| crystal | symmetry | system | theory | remark | result | observed |
|---|---|---|---|---|---|---|
| ordered Al0.5Ga0.5P | P-4m2 | - | PBEsol+D3 | doubtful: it includes the strain energy of another functional's geometry | excess enthalpy over a mechanical mixture of F-43m AlP and F-43m GaP 4.309 meV atom⁻¹ | - |
| ordered Hf0.5Zr0.5O2(010) surface | Pmmn | 7.2 Å thick | r²SCAN | doubtful: it includes the strain energy of another functional's geometry | E_surf 1.2 J/m2 | - |
| MgGeN2(11-20) surface | P3m1 | 6.4 Å thick | PBEsol | - | electron affinity χ 4.0 eV | - |
| CdCl2-type CoCl2 | R-3m | - | LAK | - | net spin moment 1.0 μB/atom | - |
| SrSnS3(010) surface | Pnma | 7.7 Å thick | PET-OMAD-S+D3(BJ) (machine-learned potential) | - | E_surf 0.9 J/m2 | - |
| K2Ge2CS(11-20) surface | P3m1 | 7.0 Å thick | PBE+D3(BJ) | doubtful: it includes the strain energy of another functional's geometry | E_surf 0.0 J/m2 | - |
| GeSiO4 | P21212 | (010) surface, 9.4 Å film | PBEsol | - | electron affinity χ 4.3 eV | - |
| Cs2AgInClF5 | I4mm | - | r²SCAN | - | average volume per atom 21 Å^3/atom | - |
| ordered Mg0.25Cd0.75S0.5Se0.5(010) surface | Cm | 8.4 Å thick | PBEsol+D3 | - | electron affinity χ 4.2 eV | - |
| ordered Sn0.25Ge0.25Si0.5O2 | P1 | - | PBE | doubtful | calculated band gap E_g 3.0 eV | - |
| ordered Hf0.25Zr0.75N | Imm2 | neutral Zr-site vacancy (VZr) (site 1 of 2), simulation box of 32 atoms | PBEsol | - | electronic DOS in a window of about ±0.4 eV centered on the Fermi energy 0.270 states/eV per atom | - |
| ordered SnS1.25Te0.75 | R3m | - | PET-OMat-S (machine-learned potential) | - | B_0 34 GPa | - |
| TiWN2 | Cm | neutral Ti-site vacancy (VTi) (site 1 of 2), simulation box of 24 atoms | PBE | - | average nearest-neighbor outward relaxation at the defect site 0.093 Å; maximum host-atom displacement 0.169 Å | - |
| TiTaGe2Si2(110) surface | F222 | 6.3 Å thick | vdW-DF | - | electronic DOS in a window of about ±0.2 eV centered on the Fermi energy 0.541 states/eV per atom | - |
| HfSnO4 | Cmmm | Bi substituting for Sn, under +3% of biaxial strain in the (001) plane ({001} on the underlying tetragonal axes), 1 in 4 | r2SCANh | doubtful | net μ_spin per cell 0.000 μB; largest atomic spin magnetic moment 0.000 μB | - |
| CoNiSi2(100) surface | Pmn2_1 | 4.8 Å thick | PBE | - | average nearest-neighbor distance ⟨d_NN⟩ 2.244 Å; slab thickness between the outermost nuclei 3.059 Å; shortest interatomic distance d_min 2.226 Å | - |
| alpha-CsReO4 | I41/amd | (001) surface, 7.3 Å film | PBEsol | - | E_surf 0.1 J/m2 | - |
| YVO4 | I4_1/amd | Ti-on-vanadium substitution (Ti_V), 1/6 substitution | PBEsol | - | net μ_spin per cell 1 μB; largest atomic spin magnetic moment 0.104 μB | - |
| ordered Ga0.25Al0.75Sb | Pm | - | LDA | - | polycrystalline shear modulus in the Voigt-Reuss-Hill approximation 32.09 GPa; isotropic Young's modulus in the Voigt–Reuss–Hill (VRH) scheme 80.92 GPa; ν (Hill average) 0.261; empirical-model Hv 4.845 GPa; polycrystalline longitudinal sound velocity 4.599 km s⁻¹; speed of sound (shear waves, polycrystal) 2.616 km s⁻¹ | - |
| Zn4Se3S | Cm | - | PBEsol | - | excess enthalpy over a mechanical mixture of P63mc ZnSe and P63mc ZnS 7.973 meV atom⁻¹ | - |
| BN | - | (110)-oriented film, t ≈ 9 Å, outermost B atoms replaced with Al | LDA | - | IP 3.1 eV | - |
| ordered In0.6Al0.4As0.8Sb0.2(010) surface | Cm | 6.4 Å thick | PBEsol | - | average nearest-neighbor distance ⟨d_NN⟩ 2.545 Å; slab thickness between the outermost nuclei 4.872 Å; shortest interatomic distance d_min 2.432 Å | - |
| LaPdGa3(100) surface | I-4m2 | 6.3 Å thick | PET-OMat-S (machine-learned potential) | - | E_surf 0.9 J/m2 | - |
| RhCo(11-20) surface | R-3m | 6.6 Å thick | AM05 | - | electronic DOS in a window of about ±0.2 eV centered on the Fermi energy 1.506 states/eV per atom; near-E_F spin polarization -31.25 %; largest atomic spin magnetic moment 2.016 μB | - |
| Li4GeO4 | Cmcm | - | PBEsol | - | lattice constant a 7.782 Å; cell parameter along the b axis 7.327 Å; c-axis lattice parameter 6.045 Å | a = 7.772 Å (polycrystal, powder X-ray Rietveld refinement, on the paper's own axes) |
| Mg3Cd5Se2Te6 | R3m | neutral Se vacancy (next to 4 Cd), 48-atom cell, from the pure elements | PBE | doubtful: it includes the strain energy of another functional's geometry | formation energy E_f 2.2 eV | - |
| Ti6BSn2 | P-62m | Sb-on-Sn substitution (SbSn), 1/6 substitution | LDA | - | electronic DOS in a window of about ±0.4 eV centered on the Fermi energy 0.784 states/eV per atom | - |
| ordered MgSn0.5Si0.5N2 | I-4 | neutral Si-site vacancy (VSi), 32-atom supercell, elemental reference states | PBE+D3(BJ) | doubtful: it includes the strain energy of another functional's geometry | formation energy E_f 11.8 eV | - |
| SiCO4 | P2_1 | B-on-C substitution (BC), 1/4 substitution | PBEsol+D3 | doubtful: it includes the strain energy of another functional's geometry | energy of substitution -2.5 eV | - |
| ordered Ga0.4Al0.6P0.6As0.4(11-20) surface | R3m | 5.9 Å thick | PBE | - | electron affinity χ 5.0 eV | - |
| ilmenite-type MgSnO3(0001) surface | - | 18.6 Å thick | HSE06@PBE | - | calculated smallest direct gap 4.825 eV | - |
| rock salt NiO(110) surface | - | 4.3 Å thick | LDA | doubtful | average nearest-neighbor distance ⟨d_NN⟩ 1.933 Å; slab thickness between the outermost nuclei 2.719 Å; shortest interatomic distance d_min 1.891 Å | - |